Simulation summary

Q: What does revTPSS give for szomolnokite (FeSO4·H2O) (C2/c)?
A: The orientation-averaged shear modulus G is 23.5 GPa, the isotropic Young's modulus is 59.9 GPa, the orientation-averaged Poisson's ratio is 0.276, the C11 is 121 GPa, the C12 is 55.0 GPa and the C13 is 29.3 GPa.

Q: What does PBE0 give for MnP-type platinum monogermanide (Pnma)?
A: The lattice parameter along the a axis is 5.801 Å, the unit-cell edge length b is 3.661 Å and the cell length c is 6.124 Å.
Measurements on PtGe (Pnma) find a = 5.719, b = 3.697, c = 6.084 Å (diffraction, on the paper's own axes).

Q: What does r2SCAN, corrected for spin-orbit coupling give for Tl3AsS4 fangite?
A: The formation energy is -0.33 eV per atom.

Task: estimate the PET-OMat (a learned potential that was trained on PBE), at its own relaxed structure and not DFT's result for phenacite-type germanium nitride.
Answer: volume per atom 12.7 Å³ per atom

Task: estimate the rev-vdW-DF2 result for NaYbS2 (R-3m).
Answer: m_spin(Yb) 0.49 μ_B

Q: What does RPBE give for Sr-åkermanite (Sr2MgSi2O7) (P-421m)?
A: The lattice parameter along the a axis is 8.176 Å and the cell length c is 5.296 Å.
When it is measured, a = 8.011, c = 5.164 Å (295 K, powder XRD).

Task: estimate the an optimally tuned hybrid with spin-orbit coupling result for NaInSe2 (R-3m) (r2SCAN-optimized structure).
Answer: calculated lowest direct bandgap 2.31 eV

Task: estimate the B3LYP result for corundum (alumina).
Answer: T_Debye 1015 K
Experiment gives it a Debye temperature of 1040 K (corundum, approximate value).

Q: What does BEEF-vdW give for NaCl-type tin telluride?
A: The C33 is 104 GPa, the C44 is 15.8 GPa and the C66 is 15.8 GPa.
In the lab, it shows a C44 of 9.7 GPa (rock salt, 293 K).

Task: estimate the r2SCAN+rVV10, Reuss's bound, as under hydrostatic pressure result for BaFeSi4O10 (P4/ncc).
Answer: K0 86 GPa
Measurements on it find a bulk modulus of 62 GPa (gillespite I (tetragonal), single crystal, isothermal, static compression).

Task: estimate the r2SCANh result for Na2Mg(CO3)2 (R-3).
Answer: K0 77 GPa
When it is measured, the bulk modulus is 68.6 GPa (single crystal, synchrotron single-crystal XRD in a diamond-anvil cell).

Q: What does DFT-HSE06 give for gamma'-MoC (P63/mmc)?
A: The C33 is 531 GPa, the C44 is 138 GPa and the C66 is 207 GPa.

Q: What does RPBE give for uranium trialuminide (Pm-3m) (remark: in its own antiferromagnetic order)?
A: The net magnetic moment μ is 0.00 Bohr magnetons per atom.

Q: What does HSE06+D3 give for fcc lead?
A: The T_Debye is 114 K.
When it is measured, the Debye temperature is 88 K (fcc, 298 K).

Q: What does BLYP give for trippkeite copper(II) metaarsenite (remark: it relaxed far from the starting structure)?
A: The orientation-averaged shear modulus G is 5.28 GPa, the isotropic Young's modulus is 12.8 GPa, the orientation-averaged Poisson's ratio is 0.208, the C11 is 2.2 GPa, the C12 is 0.8 GPa and the C13 is 1.2 GPa.

Task: estimate the BEEF-vdW result for Fe2GeO4 (Fd-3m).
Answer: net magnetic moment μ 1.14 Bohr magnetons per atom

Task: estimate the RPBE result for C54 titanium disilicide.
Answer: formation energy -0.52 eV per atom
As measured, it has a formation enthalpy of -42.9 kcal/mol, or -0.62 eV/atom (298 K).

Task: estimate the HSEsol result for gadolinium orthoferrite (Pnma).
Answer: volume per atom 11.2 Å³ per atom
As measured, it has a volume of 11.50 Å³/atom (diffraction).

Q: What does optB86b-vdW give for orthorhombic perovskite samarium orthoferrite (remark: in its own antiferromagnetic order; 4f moments left out)?
A: The net magnetic moment μ is 0.00 Bohr magnetons per atom.
In experiments on SmFeO3 (Pnma), the saturation moment per atom is 0.0082 μB (orthoferrite, in a saturating field, weak ferromagnetic moment of canted antiferromagnet).

Task: estimate the DFT-r2SCAN result for tetragonal lanthanum dicarbide.
Answer: formation energy -0.32 eV per atom
Experimentally, it has a formation enthalpy of -17 kcal/mol (298 K).

Task: estimate the DFT-r2SCAN result for MnGeP2 (I-42d).
Answer: cohesive energy (Ec) 3.75 eV per atom

Task: estimate the vdW-DF3-opt2 result for Ca2N (R-3m).
Answer: lattice parameter along the a axis 3.565 Å and cell length c 18.939 Å
In experiments on Ca2N (R-3m), a = 3.627, c = 18.972 Å (298 K, diffraction).

Task: estimate the OFR2 result for alpha-magnesium (remark: the same as without the splitting, since it has no polar mode).
Answer: maximum phonon frequency at Γ with the non-analytical term correction 262 cm^-1

Q: What does B3LYP give for hexaindium heptasulfide (P2_1/m) (r2SCAN-optimized structure)?
A: The calculated band gap is 1.24 eV.
Measurements on it find a band gap of 0.75 eV (intrinsic dark conductivity).